1. strontium aluminum titanium oxide SrAl2TiO6 (R32, #155), pressurized to 2.5 GPa: PW91 V/N 10.2 Å³ per atom
2. titanium niobium silicide TiNbSi4 (Amm2, #38), -1.5% axial strain in the [001] direction: PET-OMat-S (machine-learned potential) V/N 14.6 Å³ per atom
3. Li3Ag3Sn2 intermetallic (R3m, #160), -1% axial strain in the [1-100] direction: DFT-PBE V/N 18.3 Å³ per atom
4. ε-FeSi-type NiSi: DFT (LDA) V/N 10.9 Å³ per atom; vs lab value: NiSi (Pnma): volume 12.10 Å³/atom (diffraction)